CCoY (P4_2/mmc), C-site B, 1 in 8 | PBEsol | N(E) within ~0.4 eV of EF: 0.683 states/eV per atom | spin polarisation in the vicinity of the Fermi level: -26.43 % | M_tot per cell: 3.694 Bohr magnetons | max. atomic spin moment ms: 0.621 Bohr magnetons
AlNZr3 (Cmcm) | r²SCAN | length of lattice vector a: 3.367 angstrom | b: 11.56 angstrom | c-axis length: 8.993 angstrom; vs observed: a = 3.369, b = 11.498, c = 8.982 Å (single crystal, single-crystal X-ray diffraction, on the paper's own axes)
ordered Cd0.25Hg0.75Se0.5S0.5 (Cmm2) | PET-MAD-S 1.6 (machine-learned potential) | modulus of rigidity (Hill average): 13.37 GPa | Hill-averaged Young's modulus: 36.86 GPa | highest zone-center phonon frequency of the computed cell: 253.9 cm^-1 | formation energy referenced to the P-43m phases of CdHg3Se4 and CdHg3S4: 5.208 meV/atom | νH: 0.379 | polycrystalline longitudinal sound velocity: 3.123 km/s
(1 0 0)-oriented Au2In2La surface (I4/mmm), 4.4 Å film | r²SCAN | mean nearest-neighbour (NN) spacing: 2.873 angstrom | geometric slab thickness excluding atomic radii: 2.932 angstrom | smallest interatomic separation: 2.817 angstrom
Cd6SSe5 (P31m) | SevenNet-0 (machine-learned potential) | bulk modulus: 46 GPa
HfSi2 (C2/c) | HSEsol | N(E) within ~0.4 eV of EF: 0.204 states/eV per atom
B4 magnesium selenide, Se-site Ge, 1 in 24 | HSE06 (remark: doubtful: it includes the strain energy of another functional's geometry) | substitutional energy: 5.18 eV
(1 1 0)-oriented AuCuHfIn surface (F-43m), 6.9 Å film | mTASK | N(E) within ~0.2 eV of EF: 0.594 states/eV per atom
BiBrClO8Sb4Y (I4mm) | LDA | mean atomic volume: 15.7 Å³ per atom
BaCa2MgSi2O8 (P-3), Ga substituting for Si, 1 in 6 | PBEsol | M_tot per cell: 1 Bohr magnetons | max. atomic spin moment ms: 0.289 Bohr magnetons
As4BeCdPbSn (I-4) | r²SCAN | E_f: -0.15 eV atom⁻¹
(10-11)-oriented Co2Sn4Zn surface (R-3m), 3.6 Å film | optPBE-vdW (remark: doubtful: it includes the strain energy of another functional's geometry) | surface energy per unit area: 0.84 J/m^2
At6Cs2RbSc (Fm-3m), neutral Sc self-interstitial, 30-atom cell | PBEsol (remark: doubtful: the moment doesn't fit the electron count, so bands are partly filled on this k-mesh) | calculated largest eigenvalue gap in the neighborhood of the Fermi level: 1.544 eV | calculated E_LUMO − E_HOMO: 0.000 eV
AsRhS (Pca2_1), Rh-site Ru, 1 in 8 | PBEsol | substitutional energy: 1.12 eV
NbWGeSi3 (P4mm), neutral W-on-Nb antisite, 24-atom cell | LDA | N(E) within ~0.4 eV of EF: 0.256 states/eV per atom
(1 1 0)-oriented ordered MgS0.5Se0.5 surface (I-42d), 6.1 Å film | PBEsol+D3(BJ) | calculated band gap: 2.85 eV
(1 1 0)-oriented Ag3CoZn4 surface (P4/mmm), 4.0 Å film | r²SCAN | mean nearest-neighbour (NN) spacing: 2.576 angstrom | geometric slab thickness excluding atomic radii: 2.373 angstrom | smallest interatomic separation: 2.358 angstrom
MnS6Sc3 (R3), Sc-site Y (site 1 of 3), 1 in 9 | PBEsol | substitutional energy: -0.26 eV
Ir4MnV3 (Cmmm) | r2SCAN+rVV10 (remark: doubtful) | N(E) within ~0.4 eV of EF: 0.705 states/eV per atom | spin polarisation in the vicinity of the Fermi level: -23.06 % | max. atomic spin moment ms: 3.328 Bohr magnetons
Ru2Ni5Ge2Si2 (P3m1), neutral Ni vacancy (next to 3 Ge, 5 Ni, 3 Ru and 3 Si), 33-atom cell | r²SCAN | N(E) within ~0.4 eV of EF: 0.581 states/eV per atom
TiCu3 (Pmmn), (100) surface, 6.4 Å film | WC | N(E) within ~0.2 eV of EF: 1.023 states/eV per atom
N6RuTi3Zr2 (C2/m), N-site C (site 1 of 2), 4.17% C | mBEEF (remark: doubtful: the cells may differ in a second way, such as a distortion that only some of them made, so their differences needn't come from the stated change) | N(E) within ~0.4 eV of EF: 0.470 states/eV per atom
(1 0 1)-oriented CaCo2Sn2 surface (I4/mmm), 3.9 Å film | r²SCAN | calculated band gap: 0.00 eV
CdO5SiSn (C2/c), neutral Cd vacancy defect, 48-atom cell, from the pure elements | r2SCAN+rVV10 | E_f: 6.35 eV